Within LDA, CaPbF4 (#123) (remark: without LO-TO splitting) is found to have a highest Γ-point phonon frequency of 380 cm^-1. GaAlSb2 (P3m1) (-4.5% biaxial strain in the (11-20) plane) was studied in PBE (remark: without LO-TO splitting), where its highest Γ-point phonon frequency equals 335 cm^-1. Within PBE, a freestanding sheet of GeSe (ε_biax = +1.5% in plane) (remark: without LO-TO splitting) is found to have a highest Γ-point phonon frequency of 231 cm^-1. RhIrAl2 (#123) was studied in PET-OMat-S (machine-learned potential) (remark: without LO-TO splitting), where its highest Γ-point phonon frequency equals 329 cm^-1. Within GFN1-xTB (tight binding), ZrSi5N8 (#82) (remark: without LO-TO splitting) is found to have a highest Γ-point phonon frequency of 839 cm^-1. hcp Y (uniaxial [11-20] strain of -1.5%) was studied in r²SCAN (remark: without LO-TO splitting), where its highest Γ-point phonon frequency equals 158 cm^-1. Within PBE, a freestanding sheet of NbSe2 (uniaxial ΔL/L0 = +0.5% along the in-plane direction orthogonal to a shortest lattice vector) (remark: without LO-TO splitting) is found to have a highest Γ-point phonon frequency of 284 cm^-1. Within PBEsol, NaSbTe2 (#166) (uniaxial [0001] strain of +1.2%) (remark: without LO-TO splitting) is found to have a highest Γ-point phonon frequency of 165 cm^-1. Within PBE, a freestanding sheet of GaI3 (using the InI3 cell parameters) (remark: without LO-TO splitting) is found to have a highest Γ-point phonon frequency of 189 cm^-1. Within SevenNet-0 (machine-learned potential), Sr2OI2 (#65) (remark: without LO-TO splitting) is found to have a highest Γ-point phonon frequency of 332 cm^-1. InBN2 (#156) was studied in SevenNet-l3i5 (machine-learned potential) (remark: without LO-TO splitting), where its highest Γ-point phonon frequency equals 1098 cm^-1. Hf2Au (I4/mmm) was studied in PBE (remark: without LO-TO splitting), where its highest Γ-point phonon frequency equals 161 cm^-1. BiGaSe2Te (#160) was studied in PET-MAD-S 1.6+D3(BJ) (machine-learned potential) (remark: without LO-TO splitting), where its highest Γ-point phonon frequency equals 191 cm^-1. Within PET-OMat-S (machine-learned potential), ordered Sc0.6In0.4N (#139) (-1% (001) biaxial strain) (remark: without LO-TO splitting) is found to have a highest Γ-point phonon frequency of 594 cm^-1. RbH (#194) was studied in MS2 (remark: without LO-TO splitting), where its highest Γ-point phonon frequency equals 542 cm^-1. SiC (#166) (uniaxial [11-20] strain of +1.6%) was studied in GFN1-xTB (tight binding) (remark: without LO-TO splitting), where its highest Γ-point phonon frequency equals 829 cm^-1. As measured, unstrained SiC (3-layer polytype, F-43m) has a highest zone-centre phonon of 795 cm⁻¹ (Raman).